Calculated properties

Ta2NbCN2 [Pm] by MACE-MPA-0 (machine-learned potential) => lowest optical phonon at the zone centre (negative if imaginary) 81.54 cm⁻¹
cubic BaCaHfTiO6 [F-43m, cubic] by r2SCAN => mean electron effective mass 0.68 m_e
monoclinic Co3Ni2Si10 [C2/m, monoclinic], uniaxially strained by -1.5% along [010] by MACE-MPA-0 (machine-learned potential) => volume 13.0 Å³/atom
K7VSb4 [Pmn21] by PBE => formation energy -0.35 eV/atom
Li2CuS2 [P-4m2], P-4m2 order with 67% unlike pairs by vdW-DF2 => density of states within about 0.4 eV of the Fermi level 0.574 states/eV per atom
tetragonal BaSrTi2O6 (BST 50/50) [P4/mmm, tetragonal] by PBE (remark: doubtful: it includes the strain energy of another functional's geometry) => formation energy -3.08 eV/atom
simple cubic elemental tin by PET-OMAD-S (machine-learned potential) => shear modulus (Hill average) 15.55 GPa, Young's modulus (Hill average) 42.24 GPa, elastic constant C11 120.5 GPa, elastic constant C12 14.08 GPa, elastic constant C44 4.51 GPa; vs measured: Sn (I41/amd): shear modulus 20.8 GPa, Young's modulus 55 GPa (polycrystal, rolled)
antiperovskite Mn3GaC by PBE => net magnetic moment 0.81 μB/atom; vs measured: saturation moment per atom 0.6622 μB (powder, in a saturating field, 4.2 K, high-field magnetisation)
InGaP2 [Pmn21], -1.5% biaxial strain in the (001) plane by GFN1-xTB (tight binding) => energy relative to the unstrained cell 3.385 meV/atom, mean in-plane stress, positive in tension -1.531 GPa
KBiO3 [R-3c] by PBE => volume 15.4 Å³/atom
tetragonal Sr2ZrTiO6 [I4/m, tetragonal] by PBE+U (remark: doubtful: it includes the strain energy of another functional's geometry) => energy relative to the Amm2 structure -31.52 meV/atom
hexagonal NbMoS4 [P-6m2, hexagonal] by PBE+D3(BJ) (remark: without LO-TO splitting) => highest zone-center phonon frequency 445 cm-1
monoclinic Al6PAs5 [Cm, monoclinic] by LDA (remark: doubtful) => mean electron effective mass 0.37 m_e
trigonal Sn7Ge3Si2 [P3m1, trigonal], uniaxially strained by -2.4% along [1-100] by GFN1-xTB (tight binding) => energy relative to the unstrained cell 2.706 meV/atom, uniaxial stress, positive in tension -1.236 GPa
cubic Pt3Fe [Pm-3m, cubic], in the Ni3Fe lattice by MACE-MPA-0 (machine-learned potential) => longitudinal speed of sound in a polycrystal 7.533 km/s, transverse speed of sound in a polycrystal 3.809 km/s, elastic Debye temperature 568.9 K
SnO [Pmn21], +1% biaxial strain in the (010) plane by PBE+D3(BJ) => lattice constant a 3.384 Å, lattice constant b 5.698 Å, lattice constant c 3.906 Å, density 5.940 g/cm³, mean distance to the nearest neighbour 2.150 Å, shortest distance from O to its first shell of neighbours 2.150 Å; vs measured: unstrained SnO (tetragonal, PbO (red) type, P4/nmm): density 6.25 g/cm³
fluorite iridium(IV) oxide [Fm-3m, cubic] by PBEsol => volume 9.8 Å³/atom; vs measured: IrO2 (P42/mnm): volume 10.68 Å³/atom (diffraction)
trigonal Au8WSSe6 [P3m1, trigonal] by LDA (remark: doubtful: it includes the strain energy of another functional's geometry) => formation energy 0.56 eV/atom
cubic CsKS [F-43m, cubic] by PBEsol => static dielectric constant 7.2
orthorhombic IrCu3Al8 [C222, orthorhombic], (001) biaxial strain, ε∥ = +3%, ε⊥ = 0 by PW91 => calculated band gap 0.00 eV
Sr2HfTiO6 [Pmm2] by PBE => mean electron effective mass 1.32 m_e
Mo2Te3S, 2D slab by PBE => calculated smallest direct gap 1.215 eV
cubic perovskite SrTaO3 by PET-OMat-S (machine-learned potential) => volume 13.4 Å³/atom
tetragonal SnSi3Ge4 [I-42m, tetragonal], [001]–[110] shear strain: +3.6% by PBEsol => mean distance to the nearest neighbour 2.417 Å, shortest distance from Sn to its first shell of neighbours 2.589 Å, longest distance from Sn to its first shell of neighbours 2.622 Å
rhombohedral Cd2SeTe [R3m, rhombohedral], +2% (0001) biaxial strain by PBEsol => volume 31.9 Å³/atom
tetragonal HgZnSiS4 [I-4, tetragonal], in the HgZnSiSe4 lattice by PET-OMAD-S (machine-learned potential) => bulk modulus 26 GPa
trigonal WMoSSe3 [P3m1, trigonal] by optB88-vdW (remark: doubtful: it includes the strain energy of another functional's geometry) => formation energy -0.66 eV/atom
monoclinic hafnium(IV) oxide [P21/c, monoclinic], +1% (010) biaxial strain by GW (G0W0 from PBE) => calculated band gap 5.63 eV; vs measured: unstrained HfO2 (P21/c): band gap 5.9 eV
rhombohedral KO3Br [R3m, rhombohedral], -1% (0001) biaxial strain by PBE => calculated smallest direct gap 3.870 eV
MgCdNF [P3m1] by PBE => volume 16.2 Å³/atom
tetragonal ZrTa2N3 [I4/mmm, tetragonal] by MACE-MPA-0 (machine-learned potential) => elastic constant C44 77.72 GPa, Poisson's ratio (Hill average) 0.356, longitudinal speed of sound in a polycrystal 6.391 km/s, transverse speed of sound in a polycrystal 3.024 km/s, elastic Debye temperature 448.9 K
trigonal TaNbMo [P3m1, trigonal] by PW91 => density of states within about 0.2 eV of the Fermi level 0.951 states/eV per atom, mean Fermi velocity 4.822 10⁵ m/s